When a Zn-for-In substitution (Zn_In) (site 3 of 3) in ordered In0.75Ga0.25As (space group P-4m2, #115) (1 in 12) is calculated with HSE, the theoretical widest DOS gap near the Fermi level E_F is 0.410 eV and the theoretical energy of the lowest unoccupied state relative to the highest occupied state is 0.000 eV. Experiment gives undoped In0.75Ga0.25As (alloy, F-43m) a band gap of 0.57 eV (13 K, photoluminescence). We ran r2SCAN+rVV10 on a Li-for-Pd substitution (Li_Pd) (site 2 of 3) in Pd4Zr3 (space group R-3, #148) (1 in 16) and found that its D(E) averaged from about 0.4 eV below to about 0.4 eV above E_F is 0.692 states/eV per atom. We ran optB88-vdW on a neutral Nb-on-Pd antisite (site 3 of 4) in YNb2Pd9 (space group P4/mmm) (24-atom cell, from the pure elements) (remark: doubtful: it includes the strain energy of another functional's geometry) and found that its defect formation enthalpy ΔH_f is 0.06 eV. We ran optPBE-vdW on the (11-20) SnCu2P2 surface (space group P-3m1, #164) (7.6 Å film) and found that its work function φ is 4.73 eV. When a neutral Rh vacancy in Rh2CuAl8 (space group C2/m) (33-atom cell) is calculated with r²SCAN, the D(E) averaged from about 0.4 eV below to about 0.4 eV above E_F is 0.277 states/eV per atom. When the (001) face of indium phosphide (InP) (space group P4_2/mnm, #136) (6.2 Å film) is calculated with r²SCAN, the electron affinity (EA) is 4.53 eV. As measured, InP (F-43m) has an electron affinity of 4.38 eV (p-type). We ran r²SCAN on RhRu3 (space group P-6m2, #187) and found that its D(E) averaged from about 0.4 eV below to about 0.4 eV above E_F is 0.913 states/eV per atom. We ran r2SCAN+D3(BJ) on a 2D sheet of PtSSe (space group P-3m1, #164) (1 layer) and found that its theoretical E_g^dir is 1.905 eV. We ran GGA-PBEsol on BaTaRhO6 (space group P312) and found that its elastic stiffness constant C13 is 61.93 GPa, its elastic stiffness constant C33 is 103.7 GPa, its elastic stiffness constant C44 is 31.62 GPa, its largest local spin magnetic moment μ_spin is 0.937 Bohr magnetons and its Poisson's ratio (Voigt–Reuss–Hill average) is 0.339. When the (110) AlFe2 surface (space group I4_1/amd, #141) (3.8 Å film) is calculated with GGA-PBEsol, the D(E) averaged from about 0.2 eV below to about 0.2 eV above E_F is 0.817 states/eV per atom and the largest local spin magnetic moment μ_spin is 2.555 Bohr magnetons. When neutral B at an interstitial site (B_i) in In3Ca (space group P6_3/mmc, #194) (24-atom cell) is calculated with HSE, the D(E) averaged from about 0.4 eV below to about 0.4 eV above E_F is 0.414 states/eV per atom. When NiUAs2 (space group P4/nmm, #129) is calculated with GGA-PBEsol, the a is 3.900 Å and the cell length c is 8.984 Å.